Calculated properties

Q: What does DFT (PBEsol) give for Ba₂CuWSe₆ [I4/m]?
A: The density is 6.605 g/cm³, the mean distance to the nearest neighbour is 2.633 Å, the lattice constant a is 6.583 Å, the lattice constant c is 11.55 Å and the mean distance from the W site to its 6 nearest neighbours is 2.523 Å.

Task: estimate the r2SCAN meta-GGA result for rock-salt tin monophosphide.
Answer: density 5.798 g/cm³, mean distance to the nearest neighbour 2.778 Å, lattice constant a 5.556 Å and mean distance from the P site to its 6 nearest neighbours 2.778 Å
In the lab, SnP (Fm-3m) shows a density of 5.86 g/cm³ (NaCl type, high-pressure phase quenched to ambient, powder X-ray diffraction) and a = 5.536 Å (NaCl type, high-pressure phase quenched to ambient, powder X-ray diffraction).

Task: estimate the DFT (PBEsol) result for RuCoGeSi [Pmn2₁].
Answer: density 8.307 g/cm³, mean distance to the nearest neighbour 2.356 Å, lattice constant a 2.979 Å, lattice constant b 5.634 Å, lattice constant c 6.210 Å and mean distance from the Co site to its 12 nearest neighbours 2.660 Å

Q: What does DFT (PBEsol) give for In₃Ga₂N₃As₂ [Imm2]?
A: The density is 6.306 g/cm³, the mean distance to the nearest neighbour is 2.210 Å, the lattice constant a is 3.637 Å, the lattice constant b is 3.758 Å, the lattice constant c is 26.04 Å and the mean distance from the N site to its 4 nearest neighbours is 2.120 Å.

Q: What does DFT (PBEsol) give for WTiN2 [P-3m1]?
A: The density is 11.13 g/cm³, the mean distance to the nearest neighbour is 2.137 Å, the lattice constant a is 2.829 Å, the lattice constant c is 5.592 Å and the mean distance from the Ti site to its 6 nearest neighbours is 2.125 Å.

Task: estimate the DFT (PBEsol) result for TiTa [Pm3̄m].
Answer: density 11.29 g/cm³, mean distance to the nearest neighbour 2.796 Å, lattice constant a 3.229 Å and shortest distance from Ti to another atom 2.796 Å

Q: What does DFT-LDA give for MoCo₂Al [Fm3̄m] (ε_[001] = +1.5%, uniaxial)?
A: The density is 8.367 g/cm³, the mean distance to the nearest neighbour is 2.495 Å, the shortest distance from Al to its first shell of neighbours is 2.495 Å, the longest distance from Al to its first shell of neighbours is 2.495 Å and the mean transverse strain is -0.795 %.

Task: estimate the DFT (PBE) result for Ge2N2O [Cmc21].
Answer: density 4.375 g/cm³, mean distance to the nearest neighbour 1.816 Å, lattice constant a 9.459 Å, lattice constant b 5.850 Å, lattice constant c 5.193 Å and mean distance from the Ge site to its 4 nearest neighbours 1.841 Å
In experiments on it, a = 9.312, b = 5.755, c = 5.105 Å (diffraction, on the paper's own axes).

Task: estimate the DFT (PBE) result for MoGe [P213].
Answer: density 8.971 g/cm³, mean distance to the nearest neighbour 2.506 Å, lattice constant a 4.998 Å and mean distance from the Mo site to its 13 nearest neighbours 2.859 Å

Task: estimate the r2SCAN meta-GGA result for Hf₃ZrO₈ [C222].
Answer: density 7.481 g/cm³, mean distance to the nearest neighbour 2.053 Å, lattice constant a 5.640 Å, lattice constant b 10.53 Å, lattice constant c 5.640 Å and mean distance from the Zr site to its 6 nearest neighbours 2.097 Å

Task: estimate the DFT (PBE) result for EuIn2Al2 [Imm2].
Answer: density 5.802 g/cm³, mean distance to the nearest neighbour 2.855 Å, lattice constant a 4.498 Å, lattice constant b 4.757 Å, lattice constant c 11.65 Å and mean distance from the Eu site to its 16 nearest neighbours 3.626 Å

Q: What does r2SCAN meta-GGA give for HfTi₃Si₄ [Pmc2₁]?
A: The density is 5.874 g/cm³, the mean distance to the nearest neighbour is 2.495 Å, the lattice constant a is 3.670 Å, the lattice constant b is 10.11 Å and the lattice constant c is 6.619 Å.

Task: estimate the DFT (PBE) result for PdNiSi₂ [P2₁/m].
Answer: density 6.710 g/cm³, mean distance to the nearest neighbour 2.351 Å, lattice constant a 5.419 Å, lattice constant b 3.409 Å, lattice constant c 5.928 Å and β of the conventional cell 90.45 °

Task: estimate the DFT (PBEsol) result for cubic lanthanum aluminate ((001) biaxial strain, ε = +0.75%).
Answer: density 6.536 g/cm³, mean distance to the nearest neighbour 2.046 Å, shortest distance from O to its first shell of neighbours 1.878 Å, longest distance from O to its first shell of neighbours 1.902 Å and strain normal to the (001) plane -0.540 %
In the lab, unstrained LaAlO3 (perovskite, R-3c) shows a density of 6.532 g/cm³ (from unit-cell volume).

Q: What does DFT (PBEsol) give for YbNiSb half-Heusler ((001) biaxial strain, ε = -1.2%)?
A: The density is 9.750 g/cm³, the mean distance to the nearest neighbour is 2.694 Å, the shortest distance from Ni to its first shell of neighbours is 2.694 Å, the longest distance from Ni to its first shell of neighbours is 2.694 Å and the strain normal to the (001) plane is 0.506 %.

Task: estimate the DFT-LDA result for rock-salt NbC [Fm-3m].
Answer: density 8.018 g/cm³, mean distance to the nearest neighbour 2.215 Å, lattice constant a 4.430 Å and mean distance from the Nb site to its 6 nearest neighbours 2.215 Å
Experiment gives NbC (Fm-3m) a density of 7.78 g/cm³ (theoretical density) and a = 4.461 Å (γ, fcc (rock-salt)).

Task: estimate the rev-vdW-DF2 result for TiMo₃Se₈ [P6̄m2].
Answer: density 6.439 g/cm³, mean distance to the nearest neighbour 2.545 Å, lattice constant a 3.342 Å, lattice constant c 25.80 Å and mean distance from the Ti site to its 6 nearest neighbours 2.540 Å

Task: estimate the DFT (PBE) result for Al3PAs2 [Cm].
Answer: density 3.205 g/cm³, mean distance to the nearest neighbour 2.424 Å, lattice constant a 6.925 Å, lattice constant b 11.99 Å, lattice constant c 6.926 Å and β of the conventional cell 109.5 °

Q: What does DFT (PBE) give for rock-salt lead telluride [Fm3̄m] (ε_[001] = +2%, uniaxial)?
A: The density is 7.707 g/cm³, the mean distance to the nearest neighbour is 3.281 Å, the shortest distance from Te to its first shell of neighbours is 3.281 Å, the longest distance from Te to its first shell of neighbours is 3.350 Å and the mean transverse strain is -0.108 %.
As measured, unstrained PbTe (Fm-3m) has a density of 8.16 g/cm³ (given as specific gravity).

Task: estimate the DFT (PBE) result for IrSeTe [Pmn2₁].
Answer: density 9.899 g/cm³, mean distance to the nearest neighbour 2.582 Å, lattice constant a 4.007 Å, lattice constant b 5.327 Å, lattice constant c 6.267 Å and mean distance from the Ir site to its 6 nearest neighbours 2.610 Å

Task: estimate the DFT (PBE) result for Sn₂Si₃ [Imm2].
Answer: density 4.083 g/cm³, mean distance to the nearest neighbour 2.536 Å, lattice constant a 4.168 Å, lattice constant b 4.208 Å, lattice constant c 29.83 Å and mean distance from the Sn site to its 4 nearest neighbours 2.651 Å

Q: What does DFT (PBE) give for Mg₃Ru₂ [P4₁32] ((001) biaxial strain, ε = +1%)?
A: The density is 5.386 g/cm³, the mean distance to the nearest neighbour is 2.709 Å, the shortest distance from Ru to its first shell of neighbours is 2.552 Å, the longest distance from Ru to its first shell of neighbours is 2.992 Å and the strain normal to the (001) plane is -0.977 %.

Task: estimate the DFT (PBEsol) result for Ta₂PtNiSi₂ [P2₁/m].
Answer: density 13.26 g/cm³, mean distance to the nearest neighbour 2.404 Å, lattice constant a 6.282 Å, lattice constant b 3.739 Å, lattice constant c 7.168 Å and β of the conventional cell 92.07 °

Task: estimate the DFT (PBEsol) result for Li₃Ge [Fm3̄m].
Answer: density 2.603 g/cm³

Task: estimate the r2SCAN meta-GGA result for Fe₅Pd₂PtNi₂ [P4mm].
Answer: density 10.44 g/cm³, mean distance to the nearest neighbour 2.584 Å, lattice constant a 2.658 Å, lattice constant c 18.11 Å and mean distance from the Pd site to its 12 nearest neighbours 2.671 Å

Task: estimate the rev-vdW-DF2 result for HfSe₂ (hafnium diselenide) [P6₃/mmc].
Answer: density 7.500 g/cm³, mean distance to the nearest neighbour 2.694 Å, lattice constant a 3.648 Å, lattice constant c 12.93 Å and mean distance from the Se site to its 3 nearest neighbours 2.694 Å
Experimentally, HfSe2 (P-3m1) has a density of 7.46 g/cm³.

Task: estimate the DFT (PBEsol) result for B2 TiRh [Pm-3m].
Answer: density 8.657 g/cm³, mean distance to the nearest neighbour 2.658 Å, lattice constant a 3.070 Å and mean distance from the Ti site to its 8 nearest neighbours 2.658 Å
When it is measured, a = 3.126 Å (CsCl type, 1273 K, X-ray diffraction). When TiRh (phase not stated) is measured, the density is 8.31 g/cm³.

Task: estimate the DFT (PBEsol) result for EuPb₃ [P4/mmm].
Answer: density 11.24 g/cm³ and mean distance from the Pb site to its 12 nearest neighbours 3.432 Å

Q: What does DFT (PBE) give for ZrSn2HfO8 [I-4]?
A: The density is 7.517 g/cm³, the mean distance to the nearest neighbour is 2.028 Å, the lattice constant a is 5.121 Å, the lattice constant c is 10.70 Å and the mean distance from the Hf site to its 4 nearest neighbours is 2.129 Å.

Q: What does DFT (PBE) give for AgI [F-43m] (+3% biaxial strain in the (001) plane)?
A: The density is 5.300 g/cm³, the mean distance to the nearest neighbour is 2.884 Å, the shortest distance from I to its first shell of neighbours is 2.884 Å, the longest distance from I to its first shell of neighbours is 2.884 Å and the strain normal to the (001) plane is -4.752 %.
When unstrained AgI (B3, F-43m) is measured, the density is 5.667 g/cm³ (polycrystal).

Task: estimate the DFT (PBEsol) result for spinel cadmium aluminate.
Answer: density 5.175 g/cm³, mean distance to the nearest neighbour 1.968 Å, lattice constant a 8.394 Å and shortest distance from Cd to another atom 2.111 Å

Q: What does rev-vdW-DF2 give for Hf2S2SeTe [P3m1]?
A: The density is 7.097 g/cm³, the mean distance to the nearest neighbour is 2.636 Å, the lattice constant a is 3.616 Å, the lattice constant c is 12.97 Å and the mean distance from the Hf site to its 6 nearest neighbours is 2.681 Å.